Computed values

formula & symmetry & system & method & result & observed \\
\hline
TiSnPtS6 & R3 & - & HSE06+D3 & calculated E$_g$ 1.57 eV & - \\
Ti$_2$VAu & P4$_2$/mmc & - & r2SCAN & average volume per atom 15.6 Å³/atom & - \\
Cd$_5$HgS$_5$Te & P3m1 & - & MACE-MPA-0 (machine-learned potential) & second-order elastic constant C$_{44}$ 12.05 GPa; VRH Poisson's ratio 0.361; longitudinal sound velocity v$_l$ (polycrystalline) 3.490 km s⁻¹; shear sound speed (polycrystalline) 1.629 km s⁻¹; elastic Debye temperature θ$_D$ 179.7 K & - \\
CrRh$_4$NiAl$_2$ & P4/mmm & - & SevenNet-l3i5 (machine-learned potential) & average volume per atom 13.4 Å³/atom & - \\
BiNbO4 & P2/c & - & GW (G0W0@r2SCAN) & calculated direct band gap 3.331 eV & BiNbO4 (P-1): optical gap 3.36 eV (at an unstated temperature, by diffuse reflectance, on a polycrystal) \\
ZrNi$_4$Zn$_2$Ge & P4/mmm & - & AM05 & average volume per atom 12.7 Å³/atom & - \\
CrSnS$_2$ & R$\bar{3}$m & spins up-up-down & HISS & calculated E$_g$ 0.00 eV & - \\
ZrRuSi & P$\bar{6}$2m & - & r2SCAN & index of refraction n for 193 nm light 1.772; k at 193 nm 1.797 & - \\